Simulation summary

MgMnTiO4 [Imma]
functional: r2SCAN+U
enthalpy of formation: -2.89 eV per atom

Li3La3SnSi2 [P-62m]
functional: r²SCAN
average volume per atom: 24.7 Å³ per atom

Er3Mo2B10 [P2/m]
functional: GGA-PBE
calculated density: 8.23 g cm⁻³
energy above the lowest-energy combination of other phases: 65 meV/atom
electronic density of states at the Fermi level N(EF): 0.26 per eV per atom

Fe2ScO4 [Imma]
functional: GGA-PBE
magnetization M: 0.07 Bohr magnetons per atom

spessartine (Mn3Al2Si3O12)
functional: r2SCAN+U+rVV10
average volume per atom: 9.7 Å³ per atom
experimental value: volume = 9.79 Å³/atom (261 K, diffraction)

magnesium iodate [P21]
functional: r²SCAN
calculated density: 4.62 g cm⁻³
energy above the lowest-energy combination of other phases: -116 meV/atom
cohesive energy (E_coh): 3.34 eV per atom

ErS2 [I4/mmm]
functional: r²SCAN
remark: 4f moments left out
magnetization M: 0.00 Bohr magnetons per atom

Ba4Fe6O13 [I-43m]
functional: r2SCAN linear response
magnon bandwidth from linear-response theory: 177 meV
θCW (linear response): -1413 K
spin-wave speed c from linear-response exchange parameters: 51.7 km s⁻¹